Calculations on the (010) surface of SrYAuSe3 (P21/m) (8.2 Å film) with HSE12 yield an IP of 6.42 eV. With rVV10, we obtain for a thin (311)-oriented layer of lithia (about 14 Å thick, with Ag for the outermost Li) an IP of 4.97 eV. Calculations on the (100) surface of Nb3AsP2 (Fdd2) (7.1 Å film) with hybrid DFT (HSE06) (remark: doubtful) yield an IP of 4.18 eV. With hybrid DFT (HSE06), we obtain for the (110) surface of ZnSiSb2 (I-42d) (12.8 Å film) an IP of 5.01 eV. With DFT-PBEsol, we obtain for the (010) facet of MgCdS$_2$ (Pna2$_1$) (4.1 Å film) an IP of 6.42 eV. Calculations on the (100) surface of MgPb2SSe2 (Imm2) (8.1 Å film) with r²SCAN+SOC yield an IP of 4.86 eV. Calculations on the (010) facet of CdSnZnO$_3$ (P2$_1$/m) (8.8 Å film) with DFT-PBEsol yield an IP of 5.14 eV. Calculations on the (010) surface of AgHgSI (P212121) (11.3 Å film) with DFT-PBEsol yield an IP of 5.79 eV. With DFT (r2SCAN), we obtain for the (010) surface of SrSbO2Cl (P21/m) (8.3 Å film) an IP of 5.64 eV. Calculations on a freestanding sheet of In$_5$Ga$_3$Te$_4$Se$_4$ (Cm) (2 layers) with rVV10 (remark: doubtful) yield an IP of 5.22 eV. Calculations on the (010) facet of α-PbCl2-type manganese difluoride (10.5 Å film) with HSEsol (remark: not the ground state) yield an IP of 7.39 eV. With optB86b-vdW, we obtain for the (11$\bar{2}$0) facet of CuIrS$_2$ (R$\bar{3}$m) (7.1 Å film) an IP of 5.33 eV. Calculations on a thin (11$\bar{2}$0)-oriented layer of barium hexafluoronickelate(IV) (about 11 Å thick) with DFT-PBEsol yield an IP of 8.31 eV. Calculations on the (11$\bar{2}$0) facet of YScCSe (R3m) (3.6 Å film) with DFT (LDA) yield an IP of 3.90 eV. With DFT-PBEsol, we obtain for the (11$\bar{2}$0) facet of Li$_4$SrBi$_2$ (R$\bar{3}$m) (9.5 Å film) an IP of 3.77 eV. Calculations on the (10$\bar{1}$0) facet of YAuO$_2$ (P6$_3$/mmc) (12.2 Å film) with HSE06@PBE yield an IP of 5.98 eV. Calculations on the (100) facet of In$_3$P$_2$As (C2) (18.9 Å film) with hybrid DFT (HSE06) yield an IP of 5.45 eV. With r²SCAN+rVV10, we obtain for a sheet of Cu2CrSe4 (I-42m) (3 layers) an IP of 5.14 eV. Calculations on the (100) facet of In$_3$Al$_2$Sb$_5$ (I$\bar{4}$m2) (4.5 Å film) with r²SCAN+D3(BJ) yield an IP of 4.99 eV. Calculations on the (110) facet of Cs$_2$RbGaF$_6$ (Fm$\bar{3}$m) (6.5 Å film) with hybrid DFT (HSE06) yield an IP of 8.07 eV. With HISS, we obtain for the (110) facet of LiMnF$_4$ (P2$_1$/c) (8.5 Å film) an IP of 9.94 eV. With GAM, we obtain for the (11$\bar{2}$0) facet of Hg$_3$ZnSe$_2$Te$_2$ (R3m) (11.0 Å film) an IP of 5.02 eV. With DFT (LDA), we obtain for a (101) slab of SrGaAlSe₄ (P4/nbm, No. 125) (12.0-Å-thick slab) an IP of 5.97 eV. In experiments on CdS (P63mc), the ionisation energy is 7.26 eV (photoemission). With hybrid DFT (HSE06), we obtain for the (100) surface of CdS (P42/mnm) (10.6 Å film) an IP of 6.54 eV.